Calculated properties

* rhombohedral Ba3FeRuO8 (barium iron ruthenium oxide) (R3m, No. 160): CHGNet 0.3.0 (machine-learned potential) maximum zone-centre vibrational frequency of the computational cell 738.7 cm⁻¹
* CdAt2 (Fdd2): PET-MAD-S 1.6 (machine-learned potential) average volume per atom 43.7 Å3/atom
* monoclinic HgZnS2 (mercury zinc sulfide) (Cm, No. 8), (010) surface, 3.9 Å thick: r²SCAN+SOC (remark: doubtful: it includes the strain energy of another functional's geometry) surface energy σ 0.29 J/m²
* WMoAl2N4 (P3m1), (11-20) surface, 4.5 Å film: HISS electron affinity 3.05 eV
* tetradymite-type Sb2SeTe2, As incorporated on the Sb sublattice (AsSb), doped with 12.5% arsenic: GW (G0W0 from r²SCAN) calculated widest DOS gap near the Fermi level EF 0.322 eV, calculated HOMO-LUMO energy gap ΔEHL 0.322 eV [observed: undoped Sb2SeTe2 (R-3m): band gap 0.34 eV (296 K, optical transmission)]
* orthorhombic Sc7As2Te2 (Imm2, No. 44), neutral Sc-site vacancy (VSc) (5-fold site), 33-atom supercell, referenced to the pure elements: r2SCAN formation energy 1.43 eV
* tetragonal GaGe2Sb (110) surface (I-42d, No. 122), 6.3 Å thick: LDA (remark: doubtful) electron work function 4.66 eV
* Pb3Zn2S5 (C2/m), neutral H interstitial, 30-atom cell: r2SCAN greatest distance moved by any host atom 0.389 Å
* LuCuSi (P63/mmc), (11-20) surface, 6.1 Å film: HSE06 (remark: doubtful: it includes the strain energy of another functional's geometry) surface energy σ 1.84 J/m²
* trigonal Ba-La-Au-Sn compound BaLaAu2Sn2 (11-20) surface (P-3m1, No. 164), 9.6 Å thick: HSE06 density of states within about 0.2 eV of the Fermi energy 0.266 states/eV per atom
* tetragonal Nb-Pt-Cu compound Nb5Pt4Cu (P4/mmm, No. 123), neutral Pt on the Cu site (PtCu), 40-atom supercell, referenced to the pure elements: r2SCAN formation energy -1.67 eV
* hexagonal Fe-Co compound Fe2Co (P-6m2, No. 187): r2SCAN average volume per atom 9.9 Å3/atom
* monoclinic Mo4P3As5 (Cm, No. 8), neutral As-site vacancy (VAs) (site 5 of 5), supercell size: 36 atoms: vdW-DF2 density of states within about 0.4 eV of the Fermi energy 0.438 states/eV per atom
* monoclinic LaYbH2O4 (Pm, No. 6): MACE-MPA-0+D3(BJ) (machine-learned potential) maximum zone-centre vibrational frequency of the computational cell 3639 cm⁻¹
* AlB2-type YB2 (10-11) surface, 20.5 Å thick: r²SCAN+D3(BJ) density of states within about 0.2 eV of the Fermi energy 0.287 states/eV per atom
* antiperovskite Ca3TlN: HSE06 density of states within about 0.4 eV of the Fermi energy 0.547 states/eV per atom